A two-dimensional structure of Mo2W2Te7Se was studied in PBEsol (remark: doubtful), where its electron work function equals 4.63 eV.
The (110) face of Heusler AlCu2Zr in Fm-3m, cubic (6.6 Å thick film) was studied in PBEsol, where its computed band gap equals 0.00 eV.
InCd3 in R-3m, rhombohedral was studied in MACE-MPA-0 (machine-learned potential) (remark: doubtful: it relaxed to a cell whose proportions differ from the given one's by over 8%), where its G_H equals 2.72 GPa, its Hill Young's modulus E_H equals 7.95 GPa, its elastic constant C11 equals 41.55 GPa, its elastic constant C12 equals 35.20 GPa, its elastic constant C13 equals 34.83 GPa and its elastic constant C33 equals 35.38 GPa.
Within HSE06@PBE, the V_Se[0] defect (site 1 of 2) in gallium selenide in P-6m2, hexagonal (32 atoms per supercell) is found to have a computed energy of the lowest unoccupied state relative to the highest occupied state of 0.664 eV.
Within PBEsol, the (100) face of beta-Cu2BaS2 (7.7 Å thick film) is found to have an average nearest-neighbor distance of 2.418 Å, a film thickness (nucleus to nucleus) of 6.157 Å and a minimum nearest-neighbour distance of 2.222 Å.
As measured, Cs2SnI6 (Fm-3m) has an ionisation energy of 5.92 eV (approximate value, X-ray photoelectron spectroscopy). The (111) surface of Cs2SnI6 in Fm-3m (6.7 Å film) was studied in PBEsol, where its ionization energy equals 5.70 eV.
ZnMgSiGeO6 in R3, rhombohedral was studied in PBE, where its Debye temperature from elastic constants equals 647.9 K.
Experiment gives RuO2 (P42/mnm) a work function of 5 eV (approximate, electrode). The (110) face of modified-fluorite ruthenium dioxide (5.1 Å thick film) was studied in PBEsol, where its electron work function equals 4.85 eV.
ReMnGe2 in P21, monoclinic was studied in SevenNet-l3i5 (machine-learned potential), where its atomic volume equals 14.5 Å^3/atom.
Within PBE, PtTiSi2 in Pmn21, orthorhombic is found to have a lattice parameter a of 3.566 Å, a lattice constant b of 5.519 Å and a cell parameter along the c axis of 6.310 Å.
The (110) face of B1 scandium nitride (9.6 Å thick film) was studied in PBE, where its average nearest-neighbor distance equals 2.120 Å, its film thickness (nucleus to nucleus) equals 7.745 Å and its minimum nearest-neighbour distance equals 2.094 Å.
The (10-10) face of wurtzite magnesium telluride in P63mc, hexagonal (7.9 Å thick film) was studied in PET-OMat-S (machine-learned potential), where its γ_surf equals 0.27 J/m^2.
Measurements on bulk Re (phase not stated) find a band gap of 0 eV (a metal, no gap). Within PBEsol, the (0001) surface of Re in P63/mmc (11.2 Å film) is found to have a computed band gap of 0.00 eV.
The (010) face of orthorhombic lithium indium diselenide (8.6 Å thick film) was studied in PBE, where its γ_surf equals 0.34 J/m^2.
The As_S defect in Pb3S2Se in P-3m1, trigonal (1 in every 8 substituted) was studied in optB88-vdW, where its computed largest gap near E_F equals 0.219 eV and its computed energy of the lowest unoccupied state relative to the highest occupied state equals 0.000 eV.
When Fe2As (P4/nmm) is measured, the volume is 13.10 Å³/atom (diffraction). Within PBE, tetragonal Fe2As in P4/nmm is found to have an atomic volume of 13.1 Å^3/atom.
ZnCdMg2O4 in Cm, monoclinic was studied in PBE, where its computed largest gap near E_F equals 1.204 eV and its computed energy of the lowest unoccupied state relative to the highest occupied state equals 1.204 eV.
Within r2SCAN, NiCoSi2 in P21, monoclinic is found to have a D(E) averaged from about 0.2 eV below to about 0.2 eV above E_F of 0.383 states/eV per atom.
Within PBE, MgCdZn3O5 in Cm (remark: doubtful) is found to have a harmonic average of the effective mass of holes over crystal directions of 0.494 mₑ.
Within SevenNet-l3i5 (machine-learned potential), Ti2HfN3 in P-3m1, trigonal is found to have an atomic volume of 10.3 Å^3/atom.
The (100) face of rock-salt germanium telluride (6.0 Å thick film) was studied in RPBE (remark: doubtful: it includes the strain energy of another functional's geometry), where its γ_surf equals -0.01 J/m^2.
Within LDA, a neutral O vacancy (site 2 of 4) in ScTaO4 in Pc (24-atom cell, from the pure elements) is found to have an energy of formation of 6.89 eV.
As measured, Si (Fd-3m) has a volume of 20.02 Å³/atom (298 K, diffraction). Within AM05, silicon is found to have an atomic volume of 20.4 Å^3/atom.
Within PBE, the V_Ga[0] defect (site 1 of 2) in defect chalcopyrite manganese thiogallate (35 atoms per supercell) is found to have a net μ_spin per cell of 22 μB and a maximum spin magnetic moment on a single atom of 4.111 μB.
Within PBE+D3(BJ), the (10-10) face of cinnabar-type mercury telluride (6.5 Å thick film) (remark: doubtful: it includes the strain energy of another functional's geometry) is found to have a γ_surf of 0.48 J/m^2.
ScY2NaS4 in C2/m, monoclinic was studied in PET-OMat-S (machine-learned potential), where its G_H equals 44.45 GPa and its Hill Young's modulus E_H equals 110.8 GPa.
As measured, the (001) surface of KCl (Fm-3m) has a surface energy of 0.11 J/m² ((001) face, extrapolated to 0 K, cleavage or contact angle). Within PBE+D3(BJ), the (001) face of potassium chloride (12.4 Å thick film) (remark: doubtful: it includes the strain energy of another functional's geometry) is found to have a γ_surf of 0.23 J/m^2.
The (100) surface of Zr2SiGe in Pmn21 (5.7 Å film) was studied in PBEsol, where its γ_surf equals 1.87 J/m^2.
The (001) face of hessite (silver telluride) (3.8 Å thick film) was studied in PBEsol, where its γ_surf equals 0.50 J/m^2.
Within HSE06, a two-dimensional structure of SnGeTe4 (remark: doubtful: this k-mesh is coarse for a metal) is found to have an electron work function of 5.23 eV.
Co substituting for Pt in MnFePtNi5 in Immm (1 in 4) was studied in PBEsol, where its D(E) averaged from about 0.4 eV below to about 0.4 eV above E_F equals 0.877 states/eV per atom, its spin polarization near E_F equals -21.26 %, its net μ_spin per cell equals 38.73 μB and its maximum spin magnetic moment on a single atom equals 3.118 μB.
A neutral Sc-on-Al antisite in ScAl2N3 in Immm (30-atom cell, from the pure elements) was studied in LDA (remark: doubtful: it includes the strain energy of another functional's geometry), where its energy of formation equals -1.25 eV.